Calculated properties

When the (101̄1) facet of BaGa₃ in P6₃/mmc (14.5 Å film) is calculated with r2SCAN, the density of states within about 0.2 eV of the Fermi level is 0.571 states/eV per atom.
When a neutral vacant phosphorus site (site 1 of 2) in RbK₃Au₂P₂ in Pm (32-atom cell) is calculated with mTASK, the net spin moment of the cell is 1 μB and the largest spin moment on one atom is 0.015 μB.
When Y₂ScAg₃S₆ in P31m is calculated with PBEsol, the bulk modulus is 74 GPa.
We ran r²SCAN+D3(BJ) on an isolated sheet of BiSbSeTe₂ in R3̄m (1 layer) and found that its mean electron mass is 0.11 m_e.
When the (112̄0) facet of Zr₄CSb₂As in P3̄m1 (9.0 Å film) is calculated with HSE12s, the work function is 4.08 eV.
We ran PBEsol on a neutral Cu-on-S antisite (5-fold site) in KThCuS3 in Cmcm (36-atom cell, from the pure elements) and found that its defect formation energy is 4.93 eV.
When neutral antisite scandium on the aluminum sublattice in Sc₃AgAl₃Ge₂ in P31m (27-atom cell, from the pure elements) is calculated with r²SCAN+SOC, the defect formation energy is 0.30 eV.
When the (100) surface of SrScIn in P4/nmm (4.9 Å film) is calculated with LDA, the computed band gap is 0.19 eV.
We ran EAM (force field) on Ta₂W₄Mo in Cm and found that its volume is 16.4 Å³/atom.
When Cs₃Rb₂AuBiSb in R3m is calculated with HSE06, the shear modulus (Hill average) is 6.19 GPa, the Young's modulus (Hill average) is 16.11 GPa, the energy of mixing from Cs3Rb2AuBi2 and Cs3Rb2AuSb2 in the R-3m structure is 0.505 meV/atom, the Poisson's ratio (Hill average) is 0.302, the longitudinal speed of sound in a polycrystal is 2.077 km/s and the transverse speed of sound in a polycrystal is 1.107 km/s.
We ran vdW-DF3-opt1 on BeCdSn₂P₄ in I4̄ and found that its energy of formation is -0.15 eV/atom.
We ran SOGGA11 on platinum replacing cobalt in ScNbCo₄ in F4̄3m (1 in 16) and found that its density of states within about 0.4 eV of the Fermi level is 1.321 states/eV per atom.
We ran PBEsol on a slab cut parallel to the (100) plane of Mn₄GaAl (about 8 Å thick ({110} on the underlying tetragonal axes), with In for the outermost Al) (remark: doubtful) and found that its density of states within about 0.2 eV of the Fermi level is 0.693 states/eV per atom, its spin polarisation near the Fermi level is 14.33 % and its largest spin moment on one atom is 1.511 μB.
We ran r2SCAN on a neutral vacant barium site (site 2 of 2) in Ba₆NO₃F₂ in C2/m (36-atom cell) and found that its density of states within about 0.4 eV of the Fermi level is 0.138 states/eV per atom.
We ran HSE06 on iron replacing titanium (site 2 of 2) in ZrTi₄N₂ in R3̄m (1 in 16) and found that its net spin moment of the cell is 2.565 μB and its largest spin moment on one atom is 3.280 μB.
We ran PBEsol on titanium replacing vanadium in VTa₄NbC₆ in P3m1 (1 in 4) and found that its density of states within about 0.4 eV of the Fermi level is 0.340 states/eV per atom.
When 1T-ZrTe2 in P-3m1 is calculated with rSCAN, the density of states within about 0.4 eV of the Fermi level is 0.255 states/eV per atom.
We ran r2SCAN on a neutral Cs vacancy in CsCrTe2 in R3m (28-atom cell) and found that its mean outward shift of the defect site's first shell of neighbours is -0.068 Å and its largest shift of a host atom is 0.165 Å.
When Ta substituting for Nb (site 2 of 2) in Nb2MoSe4Te2 in P3m1 (25% Ta) is calculated with optB88-vdW, the density of states within about 0.4 eV of the Fermi level is 0.681 states/eV per atom.
We ran HSE06 on CoAsO₄ in Imma and found that its lattice constant a is 5.592 Å, its lattice constant b is 5.641 Å, its lattice constant c is 7.862 Å, its density is 5.299 g/cm³, its mean distance to the nearest neighbour is 1.838 Å and its shortest distance between two atoms is 1.793 Å.
We ran PET-OMAD-S (machine-learned potential) on Zr₄TiIn₃ in I4/mmm (remark: without LO-TO splitting) and found that its top optical phonon is 214 cm-1.
We ran HSE06 on neutral antisite scandium on the palladium sublattice (10-fold site) in ScPdSn in P6̄2c (36-atom cell) and found that its density of states within about 0.4 eV of the Fermi level is 0.318 states/eV per atom.
When D022 NbPd₃ in I4/mmm is calculated with r²SCAN+D3(BJ)-ATM, the density of states within about 0.4 eV of the Fermi level is 0.472 states/eV per atom.
We ran r2SCAN on Mg₃Cd₂BeS₃Te₃ in Cm and found that its energy of formation is -0.96 eV/atom.
When Fr₄Mg₂Se₃S in Cm is calculated with PET-MAD-S 1.6 (machine-learned potential), the volume is 37.7 Å³/atom.
When InAl₂P₂As in P6₃mc is calculated with HSE06, the volume is 22.9 Å³/atom.
We ran PBEsol on the (101̄1) facet of MgFe₆Ge₆ in P6/mmm (3.8 Å film) and found that its mean distance to the nearest neighbour is 2.347 Å, its distance between the film's outermost nuclei is 4.372 Å and its shortest distance between two atoms is 2.284 Å.
We ran HSE06 on a neutral vacant tin site (site 2 of 2) in Ba₂Sn₃S₈ in C2/m (26-atom cell) and found that its computed widest gap near the Fermi level is 1.519 eV and its computed gap between filled and empty levels is 1.519 eV.
We ran PBEsol on Fe₂P in Pnma and found that its net moment is 0.50 μB/atom. Measurements on Fe2P (P-62m) find a saturation moment per atom of 0.98 μB (single crystal, 4.2 K, magnetization along the principal axes).
We ran HSE06 on a neutral vacant hydrogen site (1-fold site) in KH₃Cu₂P₂O₈F₂ in C2/m (36-atom cell) (remark: doubtful) and found that its computed widest gap near the Fermi level is 1.915 eV.
When As substituting for Co (site 2 of 2) in C14 TaCo2 in P63/mmc (1 in 24) is calculated with PET-OMat-S (machine-learned potential), the substitution energy is -0.47 eV.
We ran HSE06 on the (001) facet of Ba₃Ag₄Sn₂ in C2/m (9.3 Å film) and found that its computed band gap is 0.00 eV.